Compound; Space group; System; expt.; Theory; Remark; Result
orthorhombic YFeO3; Pnma; -; "size of the birefringence 0.034 (single crystal, n_a - n_b, light along c, wavelengths 1100-1800 nm; later compensator data somewhat smaller, polarization rotation spectrum)"; PBEsol+U; of the electrons alone, at long wavelengths, on the crystal relaxed again in that; "refraction index 2.49; double refraction 0.0765"
tetragonal FeGa3; P42/mnm, no. 136; -; -; revPBE; -; calculated VBM–CBM gap 0.47 eV
monoclinic Li2SO4·H2O; P21, no. 4; -; -; r2SCAN+D3; -; high-frequency relative permittivity 2.23
hcp Zn; P63/mmc, no. 194; -; shear modulus 39.4 GPa (polycrystal, 298 K), Young's modulus 104.5 GPa (hcp), Poisson's ratio 0.249 (hcp, polycrystal, 293 K), C11 161 GPa (hcp), C12 34.2 GPa (single crystal, 298 K, adiabatic), C13 48.2 GPa (single crystal); revTPSS; -; "rigidity modulus μ of the isotropic aggregate 41.7 GPa; E_iso 109 GPa; polycrystalline Poisson's ratio ν 0.307; c11 185 GPa; c12 62.7 GPa; c13 79.3 GPa"
α-quartz GeO2; P3121; -; formation enthalpy -132.6 kcal/mol (hexagonal); r2SCAN+D4; -; E_form -1.80 eV/atom
β-CdTeO3; -; -; a = 7.458, b = 14.522, c = 11.046 Å (293 K, diffraction, on the paper's own axes); vdW-DF3-opt2; -; "unit-cell edge length a 7.406 angstrom; cell length b 14.505 angstrom; c-axis lattice parameter 11.082 angstrom"
chalcopyrite CdGeP2; -; -; refractive index 3.15 (chalcopyrite, at 10600 nm), size of the birefringence 0.0551 (at 850 nm, optically positive, prism); DFT-PBEsol; of the electrons alone, at long wavelengths; "refraction index 3.59; double refraction 0.0504"
monoclinic Ca3WO6; P21/c, no. 14; -; band gap 3.6 eV (powder, diffuse reflectance); HSE06, corrected for spin-orbit coupling; -; calculated VBM–CBM gap 4.70 eV
GaSb; -; cell and ions relaxed in r2SCAN+rVV10; refractive index 3.8 (at 2200 nm); DFT-HSE06; on the structure from r²SCAN+rVV10, of the electrons alone, at long wavelengths; "refraction index 3.70; double refraction 0.000"
InAs; -; -; bulk modulus 58 GPa; r2SCAN0; -; compression modulus 64 GPa
fluorite ZrO2; -; -; ZrO2 (monoclinic, P21/c): smallest direct gap 5.3 eV (electron energy loss spectroscopy); revTPSS; -; calculated smallest valence-to-conduction band separation at the same k-point 3.81 eV
cassiterite (SnO2); -; -; a = 4.73, c = 3.18 Å (cassiterite); PBE+D3; -; "unit-cell edge length a 4.794 angstrom; c-axis lattice parameter 3.230 angstrom"
Magnéli phase V5O9; -; -; -; DFT-r2SCAN; -; cohesive energy E_coh 6.16 eV/atom
triclinic Tl4Ta2S11; P-1, no. 2; -; volume 25.74 Å³/atom (diffraction); MS2; -; mean atomic volume 26.4 A^3/atom
scheelite SrWO4; -; -; a = 5.411, c = 11.924 Å (tetragonal); BEEF-vdW; -; "unit-cell edge length a 5.514 angstrom; c-axis lattice parameter 12.251 angstrom"
tetragonal ScAu2; I4/mmm, no. 139; -; a = 3.508, c = 8.725 Å (MoSi2 type); rVV10; -; "unit-cell edge length a 3.590 angstrom; c-axis lattice parameter 8.901 angstrom"